Q: What does PET-MAD-S 1.6 (machine-learned potential) give for tetragonal Ga₄AlP₅ (gallium aluminum phosphide) (I4̄m2, #119)?
A: The elastic constant C44 is 63.34 GPa, the Voigt-Reuss-Hill Poisson ratio ν_VRH is 0.243, the Vickers hardness (empirical model) is 7.355 GPa, the vL (polycrystal) is 6.166 km/s, the speed of sound (shear waves, polycrystal) is 3.594 km/s and the elastic Debye temperature θD is 435.1 K.

Q: What does DFT-PBEsol give for trigonal Hf₂ZrC₃ (hafnium zirconium carbide) (P3̄m1, #164)?
A: The computed band gap Eg is 0.00 eV.

Task: estimate the SevenNet-l3i5 (machine-learned potential) result for a neutral Se-site vacancy in a sheet of WSSe (36-atom supercell, referenced to the pure elements).
Answer: formation energy E_f 1.98 eV

Q: What does DFT (LDA) give for C49 TiSi2 (Cmcm) (remark: doubtful: it includes the strain energy of another functional's geometry)?
A: The ΔEf is -0.65 eV/atom.
In experiments on TiSi2 (Fddd), the formation enthalpy is -171 kJ/mol, or -0.591 eV/atom (solute-solvent drop calorimetry).

Task: estimate the PBE+D3 result for rhombohedral BiSbTe₃ (R3m, #160).
Answer: ΔEf -0.20 eV/atom

Q: What does HSE06@PBE give for the (100) facet of monoclinic AlGaO₃ (C2/m, #12) (t_film = 11.8 Å)?
A: The computed minimum direct band gap is 5.112 eV.
As measured, AlGaO3 (alloy, R-3c) has a band gap of 6.45 eV (film, XPS energy-loss onset).

Task: estimate the DFT-PBE result for the (11-20) surface of Sn2CGe (P3m1) (7.9 Å film).
Answer: EA 4.09 eV

Q: What does MACE-MPA-0 (machine-learned potential) give for wurtzite aluminum antimonide (P6₃mc, #186)?
A: The V/N is 29.9 A^3/atom.
In experiments on AlSb (F-43m), the volume is 28.86 Å³/atom (diffraction).

Task: estimate the HSE06@PBE result for trigonal WMoSeTe₃ (P3m1, #156).
Answer: computed largest gap near EF 1.092 eV and computed energy of the lowest unoccupied state relative to the highest occupied state 1.092 eV

Q: What does DFT-PBEsol give for Ga6PN5 (Cm)?
A: The V/N is 13.0 A^3/atom.

Q: What does DFT-PBE give for trigonal Ca₂AsCl (P3m1, #156) (remark: doubtful)?
A: The electron band mass is 0.32 mₑ.

Task: estimate the SevenNet-l3i5+D3(BJ) (machine-learned potential) result for a freestanding sheet of monoclinic In₆Te₃Se₂S (Cm, #8) (2 layers thick).
Answer: cleavage energy Ecl 0.41 J m-2

Task: estimate the DFT (LDA) result for a neutral Mo-site vacancy (site 3 of 3) in orthorhombic TaMo₃S₈ (tantalum molybdenum sulfide) (Pmm2, #25) (24-atom supercell, referenced to the pure elements) (remark: doubtful: it includes the strain energy of another functional's geometry).
Answer: formation energy E_f 5.77 eV

Q: What does DFT-PBEsol give for a freestanding sheet of As₂SeS₂?
A: The EA is 3.77 eV.

Q: What does DFT-PBE give for a Mo dopant on a W site in tetragonal tungsten disilicide (I4/mmm, #139) (1 out of 9)?
A: The substitutional energy is -0.48 eV.

Task: estimate the rigid-ion Morse (force field) result for the (100) surface of BaSrZrTiO6 (I-4) (11.4 Å film) (remark: doubtful).
Answer: specific surface energy 1.86 J m-2

Task: estimate the DFT-HSE06 result for the (110) facet of orthorhombic SiCO₄ (C222₁, #20) (t_film = 13.5 Å).
Answer: IP 10.03 eV

Q: What does DFT-PBEsol give for a neutral Sn-site vacancy (site 2 of 2) in monoclinic HfSnO₄ (hafnium tin oxide) (Cm, #8) (36-atom supercell, referenced to the pure elements) (remark: doubtful)?
A: The formation energy E_f is 12.19 eV.

Q: What does r2SCAN+rVV10 give for a P dopant on a Se site (site 1 of 3) in trigonal TaMoSe₃Te (P3m1, #156) (1 out of 12)?
A: The N(E) within ~0.4 eV of EF is 0.383 states/eV per atom.

Task: estimate the DFT-PBE result for monoclinic Zn₂InAl₃O₈ (zinc indium aluminum oxide) (Cm, #8).
Answer: electron band mass 0.28 mₑ

Q: What does DFT-PBEsol give for the (110) surface of WGeSi (I4mm) (11.5 Å film)?
A: The average nearest-neighbour interatomic distance is 2.551 Å, the height difference between the highest and lowest nuclei in the film is 9.573 Å and the minimum nearest-neighbour distance is 2.483 Å.

Task: estimate the BLYP+D3(BJ) result for a (110) film of AlAs (about 10 Å thick, with Sb for the outermost As).
Answer: EA 3.82 eV

Task: estimate the DFT-PBE result for orthorhombic Al₃P₂As (Pmn2₁, #31) (remark: without LO-TO splitting).
Answer: maximum zone-center phonon frequency (no LO-TO splitting) 441 cm^-1

Task: estimate the SevenNet-l3i5 (machine-learned potential) result for Al substituting for Si in stishovite (SiO2) (P42/mnm) (1 in 8).
Answer: substitutional energy 0.35 eV

Task: estimate the DFT (LDA) result for calcite-type iron borate.
Answer: largest single-site spin moment (m_max) 3.986 μ_B
Measurements on FeBO3 (R-3c) find an ordered moment of 4.7 μB (for Fe, 77 K).

Task: estimate the DFT-PBE result for monoclinic BaPbBiSbS₆ (Cm, #8).
Answer: V/N 27.1 A^3/atom

Task: estimate the LAK result for an As dopant on a P site (next to 6 Hf and 3 Ru) in trigonal HfRuP (hafnium ruthenium phosphide) (P31m, #157) (1 out of 9).
Answer: N(E) within ~0.4 eV of EF 0.440 states/eV per atom

Q: What does DFT (LDA) give for cubic Ta₃Ti intermetallic (Fm3̄m, #225)?
A: The V/N is 16.8 A^3/atom.

Q: What does SevenNet-0 (machine-learned potential) give for P substituting for O in Na4OBr2 (I4/mmm) (1 in 5)?
A: The substitutional energy is 5.01 eV.

Task: estimate the DFT-HSE06 result for Sc substituting for Mo in WMoTe4 (P-6m2) (1 in 4) (remark: doubtful).
Answer: total spin magnetic moment of the cell 0.002 μ_B and largest single-site spin moment (m_max) 0.000 μ_B

Task: estimate the DFT-PBE result for the (11-20) surface of HfWN2 (P-6m2) (4.4 Å film).
Answer: specific surface energy 2.48 J m-2

Task: estimate the DFT-PBE result for a neutral Li-on-Al antisite (site 1 of 2) in Li2AgAl3O6 (C2/m) (36-atom cell).
Answer: mean outward relaxation of the nearest neighbours around the defect 0.157 Å and largest atomic shift in the host crystal 0.407 Å